Calculations on hexagonal CsNbTe$_{2}$ in #194 with r2SCAN+rVV10 yield an atomic volume of 30.5 A^3/atom.
Calculations on cubic Ti$_{6}$AuIn in #200 with r²SCAN yield an atomic volume of 17.2 A^3/atom.
With GGA-PBEsol, we obtain for Pr8YGa in P4/mmm an atomic volume of 32.0 A^3/atom.
As measured, AlPO4 (P3121) has a volume of 12.86 Å³/atom (diffraction). Calculations on α-quartz-type aluminum phosphate with r²SCAN yield an atomic volume of 12.9 A^3/atom.
In experiments on YCuSi (P63/mmc), the volume is 18.49 Å³/atom (diffraction). Calculations on hexagonal YCuSi in #194 with r²SCAN yield an atomic volume of 18.6 A^3/atom.
With r²SCAN, we obtain for tetragonal CaLa$_{5}$In$_{2}$ in #139 an atomic volume of 32.8 A^3/atom.
Calculations on monoclinic Pd$_{3}$PtI$_{4}$Br$_{4}$ in #4 with r²SCAN yield an atomic volume of 32.2 A^3/atom.
When SiO2 (P3221) is measured, the volume is 12.57 Å³/atom (diffraction). Calculations on cubic silica in #230 with GGA-PBEsol yield an atomic volume of 14.6 A^3/atom.
Experimentally, BiO2 (P21/m) has a volume of 23.80 Å³/atom (298 K, diffraction). Calculations on BiO2 in Fm-3m with r²SCAN yield an atomic volume of 13.5 A^3/atom.
Calculations on Rb4KTlCd2Ga2Se8 in P21 with HSE yield an atomic volume of 34.6 A^3/atom.
Calculations on monoclinic Li$_{2}$NiIr$_{2}$Zn in #8 with r²SCAN yield an atomic volume of 12.9 A^3/atom.
With r2SCAN+rVV10, we obtain for Nb3TeIBr3Cl3 in P3m1 an atomic volume of 26.9 A^3/atom.
With r2SCAN+rVV10, we obtain for tetragonal Na$_{2}$BaTe in #139 an atomic volume of 41.5 A^3/atom.
Calculations on monoclinic In$_{4}$Te$_{7}$Se$_{3}$ in #6 with r2SCAN+rVV10 yield an atomic volume of 32.6 A^3/atom.
With r2SCAN+D4, we obtain for rhombohedral Bi$_{2}$GeSe$_{4}$ in #166 an atomic volume of 27.4 A^3/atom.
With GGA-PBEsol, we obtain for orthorhombic Sc$_{7}$MoN$_{8}$ in #65 an atomic volume of 10.8 A^3/atom.